First-principles data

Formula	Symmetry	Case	experimental value	Theory	Remark	Result
Pt2Ni2CuRu3	Fmmm	+1% biaxial strain in the (001) plane	-	MS-B86bl	-	DOS within ~0.2 eV of E_F 1.488 states/eV per atom
Sn2Si2Ge	R3m	under uniaxial strain of -0.8% in the [0001] direction	-	DFT (PBEsol)	without LO-TO splitting	top zone-centre optical mode 397 cm-1
Ni2CuAl intermetallic	I-4m2	-	Ni2CuAl (alloy, Pm-3m): formation enthalpy -155.6 kJ/mol (high-temperature direct reaction calorimetry)	r2SCAN+rVV10	-	E_form -0.31 eV/atom
Sc3Te2Se	P-3m1	under uniaxial strain of -3% in the [0001] direction	-	DFT (PBEsol)	-	lowest optical-branch frequency at the BZ center (negative for an imaginary mode) 102.4 cm-1